Calculated properties

PBEsol run on ZrTi3Si4 in Pmmm finished: lattice constant a = 3.685 Å, lattice constant b = 4.260 Å, lattice constant c = 7.641 Å, density = 4.806 g/cm³, mean distance to the nearest neighbour = 2.631 Å
PBE run on CdZnSeTe in R3m finished: lattice constant a = 4.368 Å, lattice constant c = 21.36 Å, density = 5.425 g/cm³, mean distance to the nearest neighbour = 2.578 Å, shortest distance from Se to its first shell of neighbours = 2.479 Å, longest distance from Se to its first shell of neighbours = 2.682 Å
PBE+U run on TlFe3O6 in P2/c finished: lattice constant a = 5.641 Å, lattice constant b = 9.130 Å, lattice constant c = 5.273 Å, β of the conventional cell = 105.5 °
PBEsol run on CsBr2Cl in P4/mmm finished: lattice constant a = 4.796 Å, lattice constant c = 8.007 Å, density = 2.959 g/cm³, mean distance to the nearest neighbour = 2.747 Å
rev-vdW-DF2 run on Ge2SbGaTe5 in P3m1, +0.8% equibiaxial strain in (0001) finished: lattice constant a = 4.228 Å, lattice constant c = 16.61 Å, density = 6.293 g/cm³, mean distance to the nearest neighbour = 2.936 Å, shortest distance from Ge to its first shell of neighbours = 2.943 Å, longest distance from Ge to its first shell of neighbours = 3.008 Å
PBEsol run on TiCoSi in Pnma finished: lattice constant a = 6.056 Å, lattice constant b = 3.675 Å, lattice constant c = 6.812 Å, density = 5.910 g/cm³, mean distance to the nearest neighbour = 2.369 Å; vs measured: a = 6.1 Å (powder, Guinier X-ray diffraction, on the paper's own axes)
PBEsol run on MgZn2O3 in I-4m2, -2.4% equibiaxial strain in (001) finished: lattice constant a = 3.160 Å, lattice constant c = 14.00 Å, density = 4.825 g/cm³, mean distance to the nearest neighbour = 1.962 Å, shortest distance from Zn to its first shell of neighbours = 1.965 Å, longest distance from Zn to its first shell of neighbours = 1.969 Å
PBE+D3(BJ) run on BiSbS3 in C2/m finished: lattice constant a = 14.22 Å, lattice constant b = 3.842 Å, lattice constant c = 8.825 Å, density = 5.895 g/cm³, mean distance to the nearest neighbour = 2.569 Å, β of the conventional cell = 93.61 °